Calculations on Co5Al (P-62m) (+2% biaxial strain in the (0001) plane, other dimensions held) with LDA yield an average DOS within approximately ±0.2 eV of the Fermi level of 1.282 states/eV per atom, a spin polarization near EF of -60.28 %, a largest on-site spin moment of 1.370 Bohr magnetons, an E_strained − E_unstrained of 13.30 meV atom⁻¹ and a mean in-plane stress σ∥ (positive = tensile) of 10.24 GPa. Calculations on HfSc2PdCu2Zn3 (Amm2, No. 38) ((001) plane strained biaxially by +1.5%, remaining dimensions unchanged) with r2SCAN yield an average DOS within approximately ±0.2 eV of the Fermi level of 0.725 states/eV per atom, an E_strained − E_unstrained of 5.371 meV atom⁻¹ and a mean in-plane stress σ∥ (positive = tensile) of 3.305 GPa. With TASK, we obtain for Nb3Si2 (P4/mbm, No. 127) an average DOS within approximately ±0.2 eV of the Fermi level of 0.561 states/eV per atom. Calculations on ZrAlFe2Ir2Ga2 (P-4m2, No. 115) with PBEsol yield an average DOS within approximately ±0.2 eV of the Fermi level of 0.460 states/eV per atom. Calculations on Ti2Cu3Ni (Cmmm, No. 65) (cell parameters taken from Ti2Cu3Al) with HSE12s (remark: doubtful: it relaxed to a cell whose proportions differ from the given one's by over 8%) yield an average DOS within approximately ±0.2 eV of the Fermi level of 0.456 states/eV per atom, a spin polarization near EF of 1.75 % and a largest on-site spin moment of 1.128 Bohr magnetons. Calculations on V5Ru4Pt (P4/mmm, No. 123) with r2SCAN yield an average DOS within approximately ±0.2 eV of the Fermi level of 0.988 states/eV per atom, a spin polarization near EF of 64.29 % and a largest on-site spin moment of 1.519 Bohr magnetons. Calculations on Pb2HgSnTeSe3 (Pm, No. 6) with PBEsol yield an average DOS within approximately ±0.2 eV of the Fermi level of 0.162 states/eV per atom. With PBEsol, we obtain for UGe2 (Cmmm, No. 65) ((100) in-plane biaxial strain of +4.5%) an average DOS within approximately ±0.2 eV of the Fermi level of 1.768 states/eV per atom, a spin polarization near EF of 65.38 %, a largest on-site spin moment of 1.615 Bohr magnetons, an E_strained − E_unstrained of 31.76 meV atom⁻¹ and a mean in-plane stress σ∥ (positive = tensile) of 5.516 GPa. As measured, unstrained UGe2 (orthorhombic, Cmmm) has an ordered moment of 1.48 μB (for U).